DFT results

crystal  space group  system  theory  remark  theoretical E_g (direct) [eV]  experiment
zinc-blende SeZn  -  (001)-plane biaxial strain: -1%  GLLB-SC  -  2.365  unstrained SeZn (cubic, F-43m): band gap = 2.67 eV (300 K)
ordered Ga₀.₈Al₀.₂As  I4̄, tetragonal  -  DFT (PBEsol)  -  0.731  Ga0.8Al0.2As (alloy, F-43m): band gap = 1.7 eV (film, host layers of quantum well solar cell)
ordered SrZr₀.₅Ti₀.₅O₃  Fm3̄m, cubic  -  r²SCAN0  -  5.021  -
ordered In₀.₂₅Al₀.₇₅N  P3m1, trigonal  (0001)-plane biaxial strain: -0.5%  HSE06@PBE  -  2.549  -
ordered W₀.₅Mo₀.₅O₃  P2₁/m, monoclinic  -  DFT (PBE)  -  0.180  -
Ba2ZrTiO6  P4/mmm  -  LDA+U  -  2.323  -
HgCdC2O6  R-3  +4.5% biaxial strain in the (0001) plane  r2SCAN meta-GGA  -  2.381  -
Mg3CdZn2O6  Cm  -  HSE06@PBE  -  3.147  -
KNbO₃  Pm3̄m, cubic  (001)-plane biaxial strain: +0.75%  HSE06@PBE  doubtful: a single step from semilocal orbitals may not be sound here  4.024  -
Ga₂InP₃  Imm2, orthorhombic  (001)-plane biaxial strain: +2%  GW (G0W0 from PBE)  -  1.827  -
alpha-Ga₄GeO₈  -  sheared by +2.25% between the [010] and [001] axes  HSE06@PBE  -  4.101  -
ordered Mg₀.₂₅Zn₀.₇₅O  Cm, monoclinic  ε_[001] = -1%, uniaxial  HSE06@PBE  -  3.111  Mg0.25Zn0.75O (alloy, wurtzite, P63mc): band gap = 3.8 eV (film, 300 K, optical absorption)
Cl₈SbTa  Cmmm, orthorhombic  at 1.5 GPa  RPBE  -  1.155  -
CdZn4Te5  I-4m2  +1.5% biaxial strain in the (001) plane  r2SCAN meta-GGA  -  1.357  -
B3 OZn  -  -  GW (G0W0 from PBE)  -  1.776  band gap = 3.27 eV (zinc blende)
Cd6Se5Te  R3  +2% uniaxial strain along [0001]  PBE0@PBE  -  2.027  -
ordered ZnSe₀.₇₅Te₀.₂₅  P3m1, trigonal  -  DFT-LDA  -  0.451  -
ordered Sn₀.₀₆₂₅Ge₀.₀₆₂₅Si₀.₈₇₅  P4̄2m, tetragonal  -  GFN1-xTB (tight binding)  doubtful: the gap is so narrow that the bands may be crossed or inverted  0.059  -
fluorite-type BaCl₂  -  -  HSE06@PBE  -  6.897  -
C₅Si₃  P4̄3m, cubic  -  GW (G0W0 from PBEsol)  -  2.206  -
Y3Sc2AlN6  P3m1  -  r2SCAN meta-GGA  -  1.382  -
Cu₂MgSe₄Si  Pmn2₁, orthorhombic  ε_[100] = -3%, uniaxial  r2SCAN meta-GGA  -  1.357  -
PbCdTe2  P3m1  -  PBEsol0  -  2.534  -
BrCl₂Cs₃  Immm, orthorhombic  -  PBE0  -  6.379  -
BiBr₃  P6₃22, hexagonal  (0001)-plane biaxial strain: -3%  HSE06@PBE  -  2.890  -
Hf3N4  I-43d  -  r2SCAN meta-GGA  -  2.323  Hf3N4 (cubic (c-Hf3N4), I-43d): band gap = 1.8 eV
ordered GaAs₀.₇₅Sb₀.₂₅  Pmm2, orthorhombic  -  DFT (PBE)  doubtful: the gap is so narrow that the bands may be crossed or inverted  0.119  GaAs0.75Sb0.25 (alloy, F-43m): band gap = 1.08 eV (film, 300 K, photoemission)
Sr2ZrHfO6  Amm2  -  vdW-DF  -  3.974  -
LaLuO₆Sc₂  Pm, monoclinic  -  r2SCAN meta-GGA  -  3.789  -
F₄K₂OTe  Cmcm, orthorhombic  at 4.5 GPa  r²SCAN+D3(BJ)  -  5.250  -
ordered Cd₀.₅Zn₀.₅Sn₀.₅Ge₀.₅O₃  R3, rhombohedral  -  DFT (PBE)  -  1.680  -
ordered Mg₀.₂₅Cd₀.₂₅Zn₀.₅S  Pm, monoclinic  -  DFT (PBEsol)  -  2.061  -